Calculations on a neutral Sn vacancy in MgSnI4 (P-3m1) (Sn-rich) with r²SCAN yield a formation energy of 1.53 eV.
With r2SCAN+rVV10, we obtain for LaTe3 (Cmcm) a formation energy of -1.25 eV/atom.
With HSE, we obtain for RbTaTeO6 (#91) a calculated band gap of 3.77 eV.
With r2SCAN+rVV10, we obtain for CsBa4Si5 (cesium barium silicide) (#63) a density of 4.24 g/cm³, an energy above competing phases of 42 meV/atom, a cohesive energy of 3.82 eV/atom and a states at Fermi level of 0.33 per eV per atom.
With r²SCAN, we obtain for orthorhombic CaTiO3 (Pnma) a volume of 11.1 Å³/atom. In the lab, it shows a volume of 11.18 Å³/atom (298 K, diffraction).
With r²SCAN, we obtain for SrLu2O4 (Cmcm) a bulk modulus of 139 GPa.
With r²SCAN, we obtain for K2NaIrH6 (potassium sodium iridium hydride) (#225) a density of 3.86 g/cm³ and a cohesive energy of 2.86 eV/atom.
Calculations on pyrochlore Y2Hf2O7 (#227) with an optimally tuned hybrid (PBE-based) yield a tuned share of exact exchange at short range of 27.6 % and a spread of the Wannier function that it's tuned on of 1.13 Å².
With HSE, we obtain for Eu3Al2Si3O12 (#230) a calculated band gap of 1.32 eV.
Calculations on MAX-phase Nb2GeC with r²SCAN yield a formation energy of -0.60 eV/atom.
With RPBE, we obtain for the (0001) surface of Ag2Hg2In (P-3m1) (remark: relaxed again to a volume 11% larger than its try's) an adsorption energy of S by RPBE of 0.43 eV.
Calculations on Mg45Cd3N32 (magnesium cadmium nitride) (#146) with HSEsol yield a calculated band gap with spin-orbit coupling of 2.43 eV, a density of 3.19 g/cm³ and an energy above competing phases of 35 meV/atom.
Calculations on Ti4Nb2CdB10O2 (#187) with r²SCAN yield a mean surface energy of the equilibrium shape of 0.79 J/m², a share of the equilibrium shape on its main form of face of 82 %, a flatness of the equilibrium shape of 9.41, an elongation of the equilibrium shape of 1 and a sphericity of the equilibrium shape of 0.46.
Calculations on B2S3 (#9) with r²SCAN yield a formation energy of -0.42 eV/atom. As measured, B2S3 (phase not stated) has a formation enthalpy of -240.6 kJ/mol (298 K).
With r²SCAN, we obtain for SrLaCuTiO6 (#13) a net magnetic moment of 0.00 μB/atom.
With r2SCAN+rVV10, we obtain for MoTe2OF5 (P-1) a calculated band gap of 1.31 eV.